Calculated properties

fluorite-type PtGa2 (Fm-3m) / DFT-r2SCAN / volume 17.4 Å³/atom; vs lab value: volume = 17.21 Å³/atom (diffraction)
γ-Ta2Ba4O9 (P63/m, no. 176) / DFT-r2SCAN / volume 17.7 Å³/atom; vs lab value: volume = 17.83 Å³/atom (diffraction)
ZnSrB2O5 (C2, no. 5) / PBE0 / volume 12.0 Å³/atom
Ag5RhMg6 (Immm, no. 71) / DFT-r2SCAN / volume 17.4 Å³/atom
Ba5Nb2O10 (Cmc21) / r2SCANh / volume 17.1 Å³/atom
HfLu4N4 (I4/m, no. 87) / DFT-r2SCAN / volume 14.4 Å³/atom
Zn2Ir3Ac (P6/mmm, no. 191) / DFT-r2SCAN / volume 17.9 Å³/atom
Sc2GeTe (R-3m, no. 166) / DFT-HSE06 / volume 23.3 Å³/atom
Dy5Sb2 (Cmcm) / r2SCAN+rVV10 / volume 28.1 Å³/atom
WSrN3 (P1, no. 1) / DFT-r2SCAN / volume 14.4 Å³/atom
K4ZnBi2 (R-3m) / r2SCAN+rVV10 / volume 43.7 Å³/atom; vs lab value: K4ZnBi2 (C2221): volume = 40.82 Å³/atom (293 K, diffraction)
cryolite-type CrNa3F6 / DFT-r2SCAN / volume 12.1 Å³/atom; vs lab value: volume = 12.39 Å³/atom (diffraction)
Al2Na2Te3S (C2, no. 5) / r2SCAN+rVV10 / volume 29.7 Å³/atom
Zn2As2O7 (C2/c, no. 15) / r2SCAN+rVV10 / volume 12.1 Å³/atom
Ni2Zn3Si (Fd-3m) / DFT-r2SCAN / volume 12.4 Å³/atom
MgFeGe (P4/nmm) / r2SCAN+rVV10 / volume 15.8 Å³/atom
wolframite-type VInO4 (P2/c, no. 13) / DFT-r2SCAN / volume 11.0 Å³/atom; vs lab value: VInO4 (Cmcm): volume = 13.53 Å³/atom (diffraction)
InAu4Sb3 (Cmmm, no. 65) / r2SCAN+rVV10 / volume 22.7 Å³/atom
ZnCo2Y2 (Immm, no. 71) / DFT-PBEsol / volume 17.5 Å³/atom
IrSrP (P213, no. 198) / DFT-r2SCAN / volume 21.2 Å³/atom
CdMg5S6 (P31m, no. 157) / DFT-HSE06 / volume 23.1 Å³/atom
MnCu4Te4 (C2/m, no. 12) / r2SCAN+U / volume 22.8 Å³/atom
LuSnSbO6 (P312) / DFT-r2SCAN / volume 12.7 Å³/atom
CuRhBa2 (P63/mmc, no. 194) / rev-vdW-DF2 / volume 34.1 Å³/atom
NbW3 (Fm-3m) / r2SCAN+rVV10 / volume 16.2 Å³/atom
Zr2HgO5 (Cmcm, no. 63) / DFT-HSE06 / volume 14.8 Å³/atom
CuSnIrS4 (P4122) / r2SCAN+rVV10 / volume 18.6 Å³/atom
SrP2O6 (P21/c) / DFT-r2SCAN / volume 14.2 Å³/atom
InMg2AgSe4 (Cm, no. 8) / DFT-r2SCAN / volume 27.1 Å³/atom
HfTlRbSe3 (P21/m, no. 11) / r2SCAN+rVV10 / volume 29.1 Å³/atom
Sn5Cu6Ho3 (Immm, no. 71) / DFT-r2SCAN / volume 19.0 Å³/atom
Mg16ZnAl12 (I-43m) / DFT-r2SCAN / volume 19.5 Å³/atom